DFT results

* BaCu2P4 (space group I4/mmm): hybrid DFT (HSE06) computed electronic band gap 0.0 eV
* Na3ScCl6 (space group P21/c): r2SCAN+rVV10 formation energy per atom -2.3 eV/atom
* Na4HgAs2 (space group Immm): r2SCAN+rVV10 average volume per atom 30 Å^3/atom
* MnF2 (space group P-31m): r2SCAN+U largest atom-resolved magnetic moment 4.30 Bohr magnetons, net magnetization 0.50 T, ferromagnetic stabilization energy relative to the lowest competing magnetic order -21 meV per magnetic atom; vs expt.: MnF2 (rutile, P42/mnm): ordered moment 5 μB (for Mn)
* Ti2PtBi2 (space group P-3m1), spin polarization neglected: r2SCAN+D4 formation energy per atom -0.2 eV/atom
* LuB2C2 (space group P4/mbm): DFT (r2SCAN) crystallographic density Dx 7.57 g cm⁻³, formation energy ΔEcp relative to the most competing phases 30 meV/atom, cohesive energy 6.87 eV/atom, total density of states (TDOS) at EF 0.15 per eV per atom
* Tl3TaS4 (space group I-43m): LAK computed Eg,dir − Eg (LAK) 0.01 eV
* Na2(OH)I (space group P2_1/m): DFT-PBE crystallographic density Dx 2.58 g cm⁻³, formation energy ΔEcp relative to the most competing phases 22 meV/atom, cohesive energy 3.06 eV/atom
* ordered NaI0.25Cl0.75 (space group Cmcm): DFT-PBE average volume per atom 31 Å^3/atom
* MgGe(BO3)2 (space group P2/c): DFT (r2SCAN) crystallographic density Dx 4.12 g cm⁻³, formation energy ΔEcp relative to the most competing phases 50 meV/atom, cohesive energy 5.93 eV/atom
* BeMn2O4 (space group Pnma): r2SCAN+U formation energy per atom -2.2 eV/atom
* Cs2KU2Si4O14 (space group Cmmm): DFT (r2SCAN) (remark: the magnetic order is undecided) largest atom-resolved magnetic moment 1.25 Bohr magnetons, net magnetization 0.09 T, magnitude of the spin polarization at the Fermi level 100 %
* Mg(BF4)I (space group P4_2/ncm): DFT-PBEsol total magnetic moment per atom 0.0 μB per atom
* BaSn2 (space group P-3m1): DFT-PBE formation energy per atom -0.6 eV/atom
* Ca4OCl6 (space group P6_3mc): r2SCAN+rVV10 formation energy per atom -2.9 eV/atom
* T2-phase Ta5GeB2: DFT-PBE crystallographic density Dx 14.44 g cm⁻³, formation energy ΔEcp relative to the most competing phases -43 meV/atom, cohesive energy 7.71 eV/atom, total density of states (TDOS) at EF 0.34 per eV per atom
* Hf5CuSb3 (space group P63/mcm): DFT (r2SCAN) total magnetic moment per atom 0.0 μB per atom
* stannite Cu2CoGeS4: DFT (r2SCAN) maximum spin polarization of the current over all directions 0.0 %, max. AM spin splitting 0.00 eV, mean altermagnetic band splitting 0.000 eV
* RbAlMoI7 (space group C2/m): r2SCAN+rVV10 formation energy per atom -0.8 eV/atom
* CaRhF6 (space group R-3): DFT (r2SCAN) crystallographic density Dx 3.66 g cm⁻³, cohesive energy 4.27 eV/atom
* Li2MnOS (space group Pmma): DFT (r2SCAN) crystallographic density Dx 3.18 g cm⁻³, formation energy ΔEcp relative to the most competing phases 12 meV/atom, cohesive energy 4.09 eV/atom
* K3Na2Se4I (space group P6_3/mmc): hybrid DFT (HSE06) computed electronic band gap 1.9 eV
* Ni9Al2O12 (space group C2/m): r2SCAN+U bulk modulus B 198 GPa
* Cs2Se (space group P-3m1): r2SCAN+rVV10 crystallographic density Dx 4.13 g cm⁻³, cohesive energy 2.61 eV/atom; vs expt.: Cs2Se (phase not stated): density 4.39 g/cm³ (pycnometric), cohesive energy 2.85 eV per atom (heats of formation)
* O3-NaCrO2 (space group R-3m), double counting: following, kelvin: 600: PBEsol+DMFT at 600 K, paramagnetic gap in the paramagnetic DMFT spectral function 2.8 eV, largest persistent on-site moment along one axis in the paramagnetic DMFT solution 2.9 Bohr magnetons, max. local √⟨m_z²⟩ (DMFT) 3.06 Bohr magnetons
* Tl2MnSiSe4 (space group I-42m): DFT (r2SCAN) largest atom-resolved magnetic moment 4.32 Bohr magnetons, net magnetization 0.00 T, ferromagnetic stabilization energy relative to the lowest competing magnetic order -13 meV per magnetic atom
* Sr4Co2Ti2O11 (space group I4/mmm): DFT (r2SCAN) total magnetic moment per atom 0.1 μB per atom
* ordered ZrI1.5Br0.5 (space group P2_1/m): r2SCAN+rVV10 formation energy per atom -1.2 eV/atom
* Ra2SrWO6 (space group C2/m): DFT (r2SCAN) total magnetic moment per atom 0.0 μB per atom
* CrO2H (space group Pa-3): r2SCAN+rVV10 total magnetic moment per atom 0.8 μB per atom
* pavonite (AgBi3S5): hybrid DFT (HSE06) computed smallest valence-to-conduction band separation at the same k-point 1.12 eV; vs expt.: band gap 0.6 eV (polycrystal, 295 K, diffuse reflectance absorption edge)
* RbTl2IBr2 (space group P-3m1): r2SCAN+rVV10 total magnetic moment per atom 0.0 μB per atom